Calculated properties

Task: estimate the DFT (PBE) result for L10 PtZn (+1% biaxial strain in the (001) plane).
Answer: (001) out-of-plane strain -1.437 %

Task: estimate the AM05 result for CoNi5O6 (P-3m1) (+2.4% biaxial strain in the (0001) plane).
Answer: density of electronic states g(E) within roughly 0.4 eV on either side of the Fermi level 0.424 states/eV per atom, spin polarisation near the Fermi level -47.37 %, maximum atom-resolved spin moment 2.311 μB, strain energy Es 6.716 meV atom⁻¹ and average in-plane stress (tensile positive) 5.223 GPa

Task: estimate the PET-OMAD-S (machine-learned potential) result for Cd₃SeTe₂ (No. 164).
Answer: lowest zone-center optical phonon frequency (negative if imaginary) 28.93 cm^-1

Task: estimate the DFT (PBE) result for beta-LiAl (Fd-3m) (-2% biaxial strain in the (111) plane).
Answer: volume 15.6 Å³/atom

Q: What does B3LYP give for Ti₂Pt₂GeSi (No. 115) (+1.5% biaxial strain in the (001) plane)?
A: The calculated minimum direct band gap is 2.048 eV.

Task: estimate the DFT (PBE) result for MoOS (No. 216) (+5.4% shear strain between [001] and [110]).
Answer: mean nearest-neighbour distance 2.336 angstrom, shortest center-to-vertex distance in the Mo coordination polyhedron 2.309 angstrom and maximum first-shell Mo–neighbour separation r_max 2.500 angstrom

Q: What does PBE0+D3(BJ) give for Ba₂ZrTiO₆ (No. 225) (+1.5% uniaxial strain along [110], other dimensions held)?
A: The calculated minimum direct band gap is 4.575 eV.

Task: estimate the DFT-LDA result for B2 NiAl (Pm-3m) (-0.75% biaxial strain in the (111) plane).
Answer: density of electronic states g(E) within roughly 0.2 eV on either side of the Fermi level 0.392 states/eV per atom, avg. Fermi velocity vF 7.238 10⁵ m/s, strain energy Es 1.657 meV atom⁻¹ and average in-plane stress (tensile positive) -3.271 GPa

Task: estimate the DFT (PBEsol) result for IrPt (R-3m) (-1.5% biaxial strain in the (10-10) plane).
Answer: lowest zone-center optical phonon frequency (negative if imaginary) 117.0 cm^-1

Measurements on unstrained GaSb (zinc blende, F-43m) find a highest zone-centre phonon of 225.6 cm⁻¹ (Raman scattering).
Task: estimate the DFT (PBEsol) result for 2H-gallium antimonide (-2% biaxial strain in the (10-10) plane) (remark: without LO-TO splitting).
Answer: highest Γ-point phonon frequency 231 cm^-1

Q: What does DFT-LDA give for GeSiC (Imm2)?
A: The calculated band-gap energy is 0.00 eV.

Task: estimate the r2SCAN+D3(BJ) result for TiMoS₂Te₂ (No. 156).
Answer: volume 22.2 Å³/atom

Task: estimate the MACE-MPA-0 (machine-learned potential) result for In2Ga2AlN5 (Imm2) (-1% biaxial strain in the (001) plane).
Answer: strain energy Es 1.536 meV atom⁻¹ and average in-plane stress (tensile positive) -1.925 GPa

Q: What does PET-OMat-S (machine-learned potential) give for TaTi3Si4 (Pmmm) (+1% uniaxial strain along [001])?
A: The strain energy Es is 0.826 meV atom⁻¹ and the longitudinal stress in uniaxial tension (+) or compression (−) is 1.713 GPa.

Task: estimate the DFT (PBE) result for colquiriite LiCAF.
Answer: formation energy per atom -3.58 eV atom⁻¹

Q: What does r2SCAN meta-GGA give for AuAg9In2 (Cmmm) (-1.6% uniaxial strain along [100])?
A: The maximum first-shell In–neighbour separation r_max is 3.011 angstrom and the mean strain normal to the load axis is 0.499 %.

Q: What does DFT (PBEsol) give for Hf₂RuVO₈ (No. 35)?
A: The volume is 11.2 Å³/atom.

Q: What does PET-OMat-S (machine-learned potential) give for ordered In₀.₇₅Al₀.₂₅N (No. 6) (-1.5% biaxial strain in the (100) plane)?
A: The strain energy Es is 5.857 meV atom⁻¹ and the average in-plane stress (tensile positive) is -4.345 GPa.

Q: What does MACE-MPA-0+D3(BJ) (machine-learned potential) give for BaPbTi₂O₆ (No. 225)?
A: The vL (polycrystal) is 6.643 km s⁻¹, the isotropic aggregate VS is 3.773 km s⁻¹ and the θD^el is 536.7 K.

Task: estimate the DFT (PBE) result for Ag₂Pb (No. 225) (remark: doubtful).
Answer: density of electronic states g(E) within roughly 0.2 eV on either side of the Fermi level 0.423 states/eV per atom

Task: estimate the PET-MAD-S 1.6 (machine-learned potential) result for TaNb₃As₂P₂ (No. 25) (remark: without LO-TO splitting).
Answer: highest Γ-point phonon frequency 348 cm^-1

Experiment gives HfN (Fm-3m) at ambient pressure a band gap of 0 eV (a metal, no gap).
Task: estimate the DFT (PBE) result for HfN (Fm-3m) (at 9 GPa).
Answer: calculated band-gap energy 0.00 eV

Task: estimate the DFT (PBEsol) result for KSrCO₃F (No. 187) (+2% biaxial strain in the (0001) plane, other dimensions held).
Answer: electron effective mass m* 0.59 m_e

Q: What does PET-OMat-S+D3(BJ) (machine-learned potential) give for zinc blende cadmium telluride (No. 216) (+1.2% uniaxial strain along [001])?
A: The strain energy Es is 0.273 meV atom⁻¹ and the longitudinal stress in uniaxial tension (+) or compression (−) is 0.206 GPa.

Task: estimate the DFT (PBE) result for In2GaAs3 (P3m1).
Answer: bulk modulus 51 GPa

Task: estimate the r2SCAN meta-GGA result for PdNiSi2 (Pmn21) (+1% uniaxial strain along [001], other dimensions held) (remark: doubtful: the average over energy may be far from the value at the Fermi level itself, and can even change the other way).
Answer: density of electronic states g(E) within roughly 0.2 eV on either side of the Fermi level 0.281 states/eV per atom

Task: estimate the MACE-MPA-0+D3(BJ) (machine-learned potential) result for BaSrOSe (No. 123).
Answer: single-crystal elastic constant C44 20.93 GPa, Poisson's ratio from the Hill-averaged bulk and shear moduli 0.244, vL (polycrystal) 4.209 km s⁻¹, isotropic aggregate VS 2.450 km s⁻¹ and θD^el 270.6 K

Q: What does r2SCAN meta-GGA give for MoV₃O₈ (No. 12) (-1.5% biaxial strain in the (001) plane)?
A: The lattice constant a is 9.080 angstrom, the b-axis lattice constant is 5.682 angstrom, the lattice parameter c is 4.684 angstrom, the mass per unit volume is 5.178 g/cm3, the mean nearest-neighbour distance is 1.930 angstrom and the shortest center-to-vertex distance in the V coordination polyhedron is 1.925 angstrom.

Task: estimate the PET-MAD-S 1.6 (machine-learned potential) result for SnZnTe₂ (No. 187) (remark: doubtful: it includes the strain energy of another functional's geometry).
Answer: formation energy per atom -0.27 eV atom⁻¹

Q: What does MACE-MPA-0 (machine-learned potential) give for ordered ZnS₀.₅Se₀.₅ (No. 46)?
A: The volume is 21.9 Å³/atom.

Task: estimate the r2SCAN meta-GGA result for MnNiF₄ (No. 65).
Answer: total magnetic moment per atom 0.50 μB/atom

Q: What does DFT (PBE) give for Sn₂GeC (No. 115) (at 4 GPa)?
A: The volumetric strain is -4.997 %.